DFT (LDA) run on ordered InP₀.₅Sb₀.₅ [P4̄m2, tetragonal], constrained to the In₂AsSb lattice finished: average nearest-neighbor distance ⟨d_NN⟩ = 2.685 Å, mean bond length between the P site and its 4 nearest neighbours = 2.617 Å
DFT-PBE run on ZnHgSiTe₄ [I4̄, tetragonal] (remark: doubtful) finished: relative permittivity ε_r (electronic contribution, averaged over directions) = 10.21
DFT (LDA) run on CSn₅ [Imm2, orthorhombic], external pressure of 2 GPa finished: volume per atom = 25.1 A^3/atom
PW91 run on Cs2PtAuH6 [Fm-3m] finished: calculated E_gap = 0.00 eV
MACE-MPA-0 (machine-learned potential) run on ZrHgO₂Se [P4/mmm, tetragonal] finished: compression modulus = 90 GPa
r²SCANh run on SnO2 [P3221] finished: calculated E_gap = 3.17 eV [observed: SnO2 (phase not stated): band gap 3.5 eV (approximate value, undoped n-type)]
DFT-PBEsol run on Ni₃Pt₃Fe₂ [Pmm2, orthorhombic], +2.4% (001) biaxial strain, out-of-plane dimension fixed finished: calculated E_gap = 0.00 eV
DFT-PBEsol run on ZnNaHI₂ [Pmmm, orthorhombic] finished: crystal density = 4.807 g/cm3, average nearest-neighbor distance ⟨d_NN⟩ = 2.557 Å, unit cell dimension a = 3.701 Å, cell parameter along the b axis = 4.025 Å, c-axis lattice parameter = 7.959 Å, mean bond length between the I site and its 2 nearest neighbours = 2.866 Å
DFT (LDA) run on ordered Cd₀.₂₅Zn₀.₇₅S [P3m1, trigonal], +0.75% (101̄0) biaxial strain finished: strain-induced change in total energy = 0.904 meV per atom, average in-plane normal stress (+ tensile, − compressive) = 0.949 GPa
DFT-PBEsol run on lanthanum scandium oxide [P2/m, monoclinic] finished: volume per atom = 13.8 A^3/atom [observed: LaScO3 (Pnma): volume 13.31 Å³/atom (diffraction)]
DFT-PBEsol run on cubic HfO2 [Fm-3m] finished: compression modulus = 244 GPa [observed: HfO2 (PbCl2 type, Pnma): bulk modulus 340 GPa]
DFT-PBE run on SnCuAg₂ [P2₁/m, monoclinic], +2% (001) biaxial strain finished: electronic density of states near the Fermi level (within about 0.2 eV) = 0.253 states/eV per atom
PBE0@PBE run on Sn₂Ge₃SiN₈ [C2, monoclinic], +1.2% (001) biaxial strain finished: calculated E_gap = 2.94 eV
revTPSS run on ordered Ge₀.₃Si₀.₇ [Imm2, orthorhombic], +1.5% (001) biaxial strain finished: calculated E_gap = 0.28 eV [observed: Ge0.3Si0.7 (alloy, amorphous): optical gap 1.5 eV (film, hydrogenated (a-SiGe:H), Tauc plot)]
PET-OMat-S (machine-learned potential) run on AlSc₅N₆ [C2/m, monoclinic] finished: compression modulus = 198 GPa
vdW-DF2 run on ordered Hf₀.₁₂₅Ti₀.₈₇₅Si [Pmmm, orthorhombic] finished: volume per atom = 16.1 A^3/atom